Computed values

When BaB2S4 in Cc, #9 is calculated with r2SCAN+rVV10, the cell volume per atom is 21.0 Å^3/atom. When it is measured, the volume is 20.99 Å³/atom (diffraction).
When the LaAl0.5Sc0.5O3/KNbO3 interface on La0.5Bi0.5Al0.5Sc0.5O3(001) is calculated with a dielectric-dependent hybrid + SOC (remark: this method failed a lab check: barrier for electrons), the barrier height for electrons going from LaAl0.5Sc0.5O3 to KNbO3 is -3.41 eV.
When a film of Ta on Cd2SeTe (001) is calculated with r2SCAN meta-GGA, the interfacial energy γ is 0.328 J/m².
We ran r2SCAN+rVV10 on Cmcm TiSi2 (010) deposited on Pm-3n Mo3Ge (100) and found that its ideal work of separation (W_sep) is 4.31 J/m², its minimum interfacial distance is 2.46 Å and its contact potential difference (CPD) is 0.133 eV.